Calculated properties

Q: What does PET-MAD-S 1.6 (machine-learned potential) give for BaAu2SnSe4 [I222]?
A: The bulk modulus K is 32 GPa.

Q: What does r2SCAN give for Cd3HgSn4Se4 [P3m1] (remark: doubtful: this method may have relaxed the cell to another structure than the given one)?
A: The atomic volume is 28.6 Å³ per atom.

Task: estimate the HSE06 result for Cs2ZnCl3F2 [Amm2].
Answer: atomic volume 28.3 Å³ per atom

Task: estimate the WC result for AlCoIrZr [F4̄3m] (+2.4% biaxial strain in the (001) plane, other dimensions held).
Answer: magnetic moment 0.25 μB/atom

Q: What does HSE06 give for GdSH [P6₃/mmc]?
A: The mh* (harmonic average over directions) is 0.202 mₑ and the maximum site-projected spin moment is 6.848 μ_B.

Task: estimate the MS2 result for Mn₂CaAs₂ [P3̄m1] (+3% biaxial strain in the (0001) plane) (remark: not the ground state).
Answer: calculated VBM–CBM gap 0.00 eV

Q: What does HSE06 give for MgLa₂O₂ [I4/mmm]?
A: The enthalpy of formation is -2.34 eV atom⁻¹.

Task: estimate the PBEsol result for GaTlLi₂Te₄ [I4̄] (+1% uniaxial strain along [001]).
Answer: atomic volume 31.4 Å³ per atom

Q: What does AM05 give for PbIn [P4/mmm]?
A: The min. optical phonon freq. at Γ (imag. as negative) is 45.98 cm-1.

Task: estimate the r2SCAN result for NbSr₂O₄ [I4/mmm] (+2% uniaxial strain along [110]).
Answer: min. optical phonon freq. at Γ (imag. as negative) 80.49 cm-1

Q: What does r2SCAN give for NiZn₂ScB [P4/mmm]?
A: The density ρ is 6.100 g/cc, the avg. NN distance rNN is 2.189 Å, the a-axis length is 4.086 Å, the c is 3.998 Å and the ⟨dNN⟩ (Zn site, 2-fold coordination) is 2.043 Å.

Task: estimate the WC result for antifluorite Na2Se [Fm-3m].
Answer: calculated VBM–CBM gap 2.05 eV

Task: estimate the PBEsol result for Sn₂Cu₂Ag [P6̄m2].
Answer: enthalpy of formation 0.20 eV atom⁻¹

Task: estimate the TASK result for Ga₂InP₃ [I4̄m2] (-3% biaxial strain in the (001) plane).
Answer: calculated VBM–CBM gap 2.06 eV

Q: What does HSE06 give for AlVO4 [P2/c]?
A: The calculated VBM–CBM gap is 2.82 eV.

Task: estimate the PBEsol result for Ga₃InBa [I4̄m2].
Answer: N(E) within ~0.2 eV of EF 0.242 states/eV per atom, Hill-averaged shear modulus GH 30.70 GPa, E_VRH 76.60 GPa, stiffness matrix element C11 78.20 GPa, stiffness matrix element C12 33.36 GPa and stiffness matrix element C13 35.82 GPa

Q: What does r2SCAN give for GaInZn₂Ag₄ [Cmmm]?
A: The min. optical phonon freq. at Γ (imag. as negative) is 27.02 cm-1.

Q: What does MACE-MPA-0 (machine-learned potential) give for AlZn₂Au₄ [I4/mmm] (remark: without LO-TO splitting)?
A: The highest optical phonon frequency at Γ is 220 cm-1.

Q: What does PBEsol give for B20 NiSi [P213] (+2.4% uniaxial strain along [111], other dimensions held) (remark: without LO-TO splitting)?
A: The highest optical phonon frequency at Γ is 369 cm-1.
Measurements on NiSi (Pnma) find a highest zone-centre phonon of 398 cm⁻¹ (film, Raman scattering at room temperature).

Q: What does PBEsol give for NiIrW₂ [Pmm2] (-1.5% uniaxial strain along [100])?
A: The atomic volume is 13.8 Å³ per atom.

Task: estimate the PBEsol result for CsRb2ReO4 [I-4].
Answer: stiffness matrix element C13 22.62 GPa, stiffness matrix element C33 25.09 GPa, stiffness matrix element C44 12.25 GPa, Poisson's ratio (Hill) 0.320, speed of sound (longitudinal, polycrystalline) 2.908 km s⁻¹ and polycrystalline transverse sound velocity 1.496 km s⁻¹

Q: What does HSE06 give for HgSnAs2 [I-42d]?
A: The atomic volume is 28.4 Å³ per atom.

Q: What does PBEsol give for orthorhombic NiGe [Pnma] (-1% uniaxial strain along [001])?
A: The atomic volume is 13.1 Å³ per atom.
When unstrained NiGe (Pnma) is measured, the volume is 13.40 Å³/atom (diffraction).

Q: What does MS2 give for ordered Sn₀.₂₅Si₀.₇₅ [P3m1] (-1% uniaxial strain along [0001])?
A: The strain energy per atom is 1.326 meV per atom and the uniaxial stress (+ tensile, − compressive) is -1.808 GPa.